Simulation summary

As measured, unstrained MnNi2Sb (Fm-3m) has a volume of 13.50 Å³/atom (diffraction). At the PET-OMat-S (machine-learned potential) level, Heusler MnNi2Sb (space group Fm-3m) (-1% uniaxial strain along [001]) shows a volume of 13.9 Å³/atom.
According to SevenNet-l3i5 (machine-learned potential), tetragonal Ti4CoCu3 (space group I4mm) has an energy of formation of -0.19 eV/atom.